First-principles data

Task: estimate the PBE result for NaBaSnBiO₆ (F4̄3m) (remark: doubtful).
Answer: electronic DOS in a window of about ±0.2 eV centered on the Fermi energy 0.161 states/eV per atom

Q: What does rev-vdW-DF2 give for Mo4S5SeTe2 (P3m1)?
A: The volume is 19.8 Å³ per atom.

Q: What does vdW-DF-cx give for a sheet of Ge4SSeTe2 (+0.8% biaxial strain in its plane)?
A: The electron affinity χ is 3.71 eV.

Q: What does HSE06@PBE give for Pb2ZrGeN4 (Cm)?
A: The calculated bandgap energy is 2.51 eV.

Q: What does LDA give for Na₂Cl₃ (R3̄c)?
A: The volume is 21.6 Å³ per atom.

Q: What does rev-vdW-DF2 give for cubic Laves phase ZrZn₂?
A: The volume is 16.5 Å³ per atom.
When ZrZn2 (Fd-3m) is measured, the volume is 16.86 Å³/atom (diffraction).

Q: What does PBEsol give for La₂CoZrO₆ (P4/mmm)?
A: The volume is 12.5 Å³ per atom.

Q: What does PBEsol0 give for GaScBN₃ (P3m1) (on the lattice of GaAlBN3)?
A: The calculated smallest direct gap is 4.921 eV.

Task: estimate the PBEsol result for Ag₂NiSn (F4̄3m).
Answer: electronic DOS in a window of about ±0.2 eV centered on the Fermi energy 0.419 states/eV per atom and average vF 7.975 10⁵ m/s

Task: estimate the PBE result for In2Pb (Fm-3m).
Answer: volume 33.8 Å³ per atom

Q: What does PBE give for SrCd₂As₂ (P3̄m1) (on the lattice of CaCd2As2)?
A: The calculated smallest direct gap is 0.318 eV.

Task: estimate the LDA result for Cd₄Se₃Te (P3m1) (+3% uniaxial strain along [0001]) (remark: without LO-TO splitting).
Answer: top zone-centre optical mode 198 cm^-1

Task: estimate the GFN1-xTB (tight binding) result for Pt₂SSe₃ (P2₁/m) (remark: doubtful: it relaxed to a cell whose proportions differ from the given one's by over 8%).
Answer: electronic DOS in a window of about ±0.4 eV centered on the Fermi energy 0.139 states/eV per atom

Q: What does PBE give for In2Ga3P4As (Imm2) (+1.6% biaxial strain in the (010) plane, other dimensions held)?
A: The calculated smallest direct gap is 0.367 eV.

Task: estimate the PBEsol result for Ru2NiAl3 (Cmmm) (-0.75% biaxial strain in the (001) plane).
Answer: a-axis lattice constant 4.069 angstrom, b-axis length 12.24 angstrom, c-axis length 3.036 angstrom, calculated density 7.507 g/cm3, mean nearest-neighbor separation 2.513 angstrom and min. Ru–1NN distance 2.486 angstrom

Task: estimate the PBE result for Fe2OSeI2 (P4mm).
Answer: total magnetic moment per atom 0.73 μB per atom

Q: What does PBE+D3(BJ) give for Sn₄S₅Se₃ (P3m1) (+3% biaxial strain in the (0001) plane)?
A: The εzz (z normal to the (0001) plane) is -2.720 %.

Q: What does PBE give for SiGe7 (Pmm2)?
A: The volume is 23.5 Å³ per atom.

Task: estimate the PBE result for Ga₃PAs₂ (P3m1).
Answer: volume 22.7 Å³ per atom

Q: What does PET-OMat-S+D3(BJ) (machine-learned potential) give for Sb₂S₃ (R3̄m)?
A: The elastic stiffness c44 is 20.93 GPa and the Poisson's ratio (Voigt–Reuss–Hill average) is 0.280.

Q: What does LDA give for ScRuP (P-62m) (+2% biaxial strain in the (0001) plane, other dimensions held)?
A: The electronic DOS in a window of about ±0.2 eV centered on the Fermi energy is 0.353 states/eV per atom.

Task: estimate the PBEsol result for CaPd₂P₂ (I4/mmm) (+2% biaxial strain in the (001) plane).
Answer: volume 16.6 Å³ per atom

Task: estimate the PET-OMAD-S (machine-learned potential) result for Si3Sb4 (P63/m).
Answer: volume 31.2 Å³ per atom

Task: estimate the PBE+U result for Na₄Eu₂SnAs₄ (Cc).
Answer: largest atomic spin magnetic moment 6.750 μB

Q: What does PET-OMAD-S (machine-learned potential) give for TiSi (Cmmm)?
A: The volume is 14.1 Å³ per atom.

Task: estimate the revPBE result for Ir₅Ni₃Ge₄ (Pmm2) (at 2 GPa).
Answer: calculated bandgap energy 0.00 eV

Task: estimate the TPSS result for Pt₃CoSi₄ (P2₁/m) (+3% biaxial strain in the (010) plane).
Answer: volume 14.4 Å³ per atom

Q: What does r²SCAN give for TaVSe5 (I4mm) (at 2 GPa)?
A: The electronic DOS in a window of about ±0.2 eV centered on the Fermi energy is 0.462 states/eV per atom and the spin polarisation near the Fermi level is 59.42 %.

Q: What does PET-OMat-S (machine-learned potential) give for Ti₂TaNi₆Pt₃ (Pmm2)?
A: The volume is 13.2 Å³ per atom.

Task: estimate the PBEsol result for SnHfSiO₆ (P2) (-3% uniaxial strain along [010]).
Answer: calculated smallest direct gap 3.633 eV

Task: estimate the PBE result for Pt5NiGe2Si2 (Cm) (-2% biaxial strain in the (001) plane).
Answer: total density of states (TDOS) at EF 0.344 states/eV per atom

Task: estimate the MS2 result for NaLaHf₂O₆ (I4̄2m).
Answer: calculated smallest direct gap 4.343 eV